{"compound": "cubic ZnS(110)", "system": "5.8 Å thick layer", "measured": "electron affinity 3.8 eV ((110) face, photoemission ionisation energy minus band gap)", "method": "DFT (PBE)", "electron affinity (EA) [eV]": 3.6}
{"compound": "Ge₂TeS", "system": "2D sheet", "method": "PW91", "electron affinity (EA) [eV]": 3.4}
{"compound": "Al2NP", "space_group": "P3m1", "system": "(11-20) surface, 5.2 Å film", "method": "DFT (PBEsol)", "electron affinity (EA) [eV]": 4.1}
{"compound": "CdHfO₃(112̄0)", "space_group": "No. 161", "system": "5.5 Å thick layer", "method": "DFT (PBE)", "electron affinity (EA) [eV]": 3.8}
{"compound": "alpha-GeSe", "system": "2D sheet, 3 monolayers", "measured": "GeSe (Pnma): electron affinity 4.27 eV (ionisation energy less the band gap)", "method": "rev-vdW-DF2", "electron affinity (EA) [eV]": 3.8}
{"compound": "SrSnS₃(010)", "space_group": "No. 62", "system": "7.7 Å thick layer", "method": "DFT (r2SCAN)", "electron affinity (EA) [eV]": 4.2}
{"compound": "Mg4TeSe3", "space_group": "R3m", "system": "(11-20) surface, 6.5 Å film", "method": "hybrid DFT (HSE06)", "electron affinity (EA) [eV]": 3.1}
{"compound": "WMoTe₄", "space_group": "No. 59", "system": "2D sheet, 2 monolayers", "method": "r2SCAN+rVV10", "electron affinity (EA) [eV]": 3.9}